First-principles data

[revPBE] PbCaTi2O6 (space group R3m), ε_biax = -3% in the (0001) plane: energy relative to the unstrained cell = 22.16 meV/atom, mean in-plane stress, positive in tension = -9.763 GPa
[PET-OMat-S (machine-learned potential)] MnCoPtNi (space group Pmmm): volume = 12.5 Å³ per atom
[GGA-PBE] Al2Ga2SiO8 (space group C2/m): formation energy = -2.47 eV per atom
[PW91] ZrNi2 (space group Fd-3m): density of states within about 0.2 eV of the Fermi level = 1.047 states/eV per atom
[GGA-PBEsol] CoPdNiSi6 (space group Imm2), +1.6% uniaxial strain parallel to [010]: calculated band gap = 0.00 eV
[PBE0] ScNbO4 (space group P-4m2), at 6 GPa: calculated smallest direct gap = 4.309 eV [measured: ScNbO4 (monoclinic wolframite-type, P2/c) at ambient pressure: band gap = 4.8 eV (powder, UV-vis diffuse reflectance)]
[GGA-PBEsol] Ta4Ti3C7 (space group Cm), ε_biax = -2% in the (001) plane (remark: doubtful): energy relative to the unstrained cell = 18.92 meV/atom
[GGA-PBEsol] In2GeSiO7 (space group Cm), ε_biax = -2.25% in the (001) plane: lattice constant a = 6.451 Å, lattice constant b = 8.573 Å, lattice constant c = 4.938 Å, density = 5.474 g/cm³, mean distance to the nearest neighbour = 1.761 Å, shortest distance from In to its first shell of neighbours = 2.075 Å